Calculated properties

Crystal & Symmetry & System & Method & Result & measured \\
\hline
hexagonal indium(II) sulfide & P6$_{3}$/mmc & - & PET-OMat-S+D3(BJ) (machine-learned potential) & elastic constant C44 10.82 GPa & - \\
dolomite-type CaB$_{2}$SnO$_{6}$ & - & at 6 GPa & PET-OMat-S (machine-learned potential) & volume 10.9 Å³ per atom & CaB2SnO6 (R-3) at ambient pressure: volume 10.96 Å³/atom (diffraction) \\